Calculated properties

trigonal Ge₄Si₃Sn (space group P3m1, #156); DFT (PBEsol); density of states within about 0.4 eV of the Fermi level: 0.069 states/eV per atom
orthorhombic PdS₂ (space group Pbca, #61), (010) surface plane, 8.4 Å thick film; DFT (PBEsol); work function: 4.97 eV
orthorhombic O₈Si₃Sn (space group Cmmm, #65), neutral oxygen-site vacancy (V_O) (next to 1 O, 2 Si and 1 Sn), periodic cell with 24 atoms; r2SCAN meta-GGA; mean outward shift of the defect site's first shell of neighbours: -0.208 Å; largest shift of a host atom: 0.769 Å
trigonal CGeSi₆ (space group P3m1, #156), (112̄0) surface plane, 3.7 Å thick film; DFT (PBEsol); ionization potential: 5.05 eV
tetragonal MgSc₂Se₄ (space group I4₁/amd, #141), copper-on-magnesium substitution (Cu_Mg), on 1 of 4 sublattice sites; DFT-LDA; substitution energy: 2.42 eV
tetragonal Co₂Pd (space group I4/mmm, #139), (110) surface plane, 3.7 Å thick film; DFT (PBE); mean distance to the nearest neighbour: 2.364 Å; distance between the film's outermost nuclei: 2.098 Å; shortest distance between two atoms: 2.261 Å
GeSiO4 (space group P21/c), (010) surface, 8.7 Å film; r2SCAN meta-GGA (remark: doubtful: it includes the strain energy of another functional's geometry); surface energy: 1.29 J/m²
trigonal Al₂Ge₂Y (space group P3̄m1, #164), antimony-on-germanium substitution (Sb_Ge), on 1 of 12 sublattice sites; revTPSS; density of states within about 0.4 eV of the Fermi level: 0.320 states/eV per atom
C16 Al₂Cu, (100) surface plane, 12.0 Å thick film; r2SCAN meta-GGA; work function: 4.49 eV
Ni (space group Fm-3m), (110) surface, 14.7 Å film; DFT (PBEsol); surface energy: 2.69 J/m² [measured: Ni (Fm-3m): mean surface energy 2.28 J/m² (crystal-vapor)]
bcc V, tantalum at a substitutional site (Ta_V), on 1 of 32 sublattice sites; SevenNet-l3i5 (machine-learned potential); substitution energy: 0.19 eV
monoclinic Ge₃Si₃Ti₂W (space group C2, #5); LAK; density of states within about 0.4 eV of the Fermi level: 0.286 states/eV per atom
α-quartz GeO₂, (0001) surface plane, 9.4 Å thick film; DFT-LDA; mean distance to the nearest neighbour: 1.749 Å; distance between the film's outermost nuclei: 7.319 Å; shortest distance between two atoms: 1.730 Å
ThGeO4 (space group I41/amd); MACE-MPA-0 (machine-learned potential); volume: 14.6 Å³ per atom [measured: volume 14.24 Å³/atom (diffraction)]
zinc-blende GaSb (space group F-43m), (110) surface, 8.6 Å film; r2SCAN meta-GGA; mean distance to the nearest neighbour: 2.644 Å; distance between the film's outermost nuclei: 7.094 Å; shortest distance between two atoms: 2.631 Å
monoclinic O₂Si (space group C2, #5), gallium-on-silicon substitution (Ga_Si) (site 2 of 3), on 1 of 8 sublattice sites; DFT (PBE); net spin moment of the cell: 1 μB; largest spin moment on one atom: 0.111 μB
cubic PtSiTi (space group F4̄3m, #216); DFT (PBEsol); lattice constant a: 5.841 Å; density: 9.033 g/cm³; mean distance to the nearest neighbour: 2.529 Å; mean distance from Si to its 4 nearest neighbours: 2.529 Å
WMoS4 (space group Pm), sheet, 2 layers; HSE06@PBE (remark: doubtful); electron affinity: 3.76 eV
C54 Si₂Ti, (010) surface plane, 10.3 Å thick film; DFT (PBE); work function: 4.59 eV [measured: Si2Ti (Fddd): work function 3.95 eV]
trigonal HfS₄Zr (space group P3̄m1, #164), arsenic-on-sulfur substitution (As_S) (next to 3 Zr), on 1 of 16 sublattice sites; PET-OMat-S+D3(BJ) (machine-learned potential); substitution energy: 2.82 eV
rhombohedral N₄PSc₅ (space group R3̄m, #166), carbon-on-nitrogen substitution (C_N) (site 1 of 2), on 1 of 16 sublattice sites; MACE-MPA-0 (machine-learned potential); substitution energy: 2.96 eV
orthorhombic GeMoSi (space group Pmn2₁, #31), (100) surface plane, 10.1 Å thick film; DFT-LDA; density of states within about 0.2 eV of the Fermi level: 0.252 states/eV per atom
MoN, (11-20) film, about 9 Å thick, with Nb for the outermost Mo; DFT (PBE); density of states within about 0.2 eV of the Fermi level: 0.650 states/eV per atom
monoclinic Ag₄CGeS₆ (space group Cm, #8), (010) surface plane, 11.8 Å thick film; SevenNet-0 (machine-learned potential); surface energy: 0.04 J/m²
rhombohedral Al₂NP (space group R3m, #160), gallium-on-aluminum substitution (Ga_Al) (4-fold site), on 1 of 14 sublattice sites; HSE06 hybrid DFT; computed gap between filled and empty levels: 0.181 eV
wurtzite AlN (space group P6₃mc, #186), neutral aluminum-site vacancy (V_Al), periodic cell with 36 atoms; PBE0@PBE (remark: doubtful); net spin moment of the cell: 3 μB
trigonal NiSi₂ (space group P3̄m1, #164), (112̄0) surface plane, 5.7 Å thick film; DFT (PBEsol); work function: 4.60 eV [measured: NiSi2 (Fm-3m): work function 5.03 eV]
MoReS2Te2 (space group Imm2), Nb substituting for Mo, 1 in 4; DFT (PBE); substitution energy: -0.42 eV
trigonal AlAsGaSb (space group P3m1, #156), (112̄0) surface plane, 4.2 Å thick film; DFT (PBEsol); surface energy: 0.48 J/m²
orthorhombic Be₄MgSSe₄ (space group Imm2, #44), bromine-on-sulfur substitution (Br_S), on 1 of 5 sublattice sites; r2SCAN meta-GGA; lattice constant a: 3.714 Å; lattice constant b: 3.699 Å; lattice constant c: 26.79 Å; mean distance from the doped site to its 4 nearest neighbours: 2.609 Å; change in volume per atom: 1.025 %
orthorhombic CaO₆PbTi₂ (space group Pmm2, #25); DFT (PBEsol); lattice constant a: 3.758 Å; lattice constant b: 7.596 Å; density: 5.773 g/cm³; mean distance to the nearest neighbour: 1.964 Å; mean distance from Ti to its 5 nearest neighbours: 1.911 Å
monoclinic Al₃B₂N₈Sc₃ (space group Pm, #6); r2SCAN meta-GGA; energy of formation: -1.35 eV per atom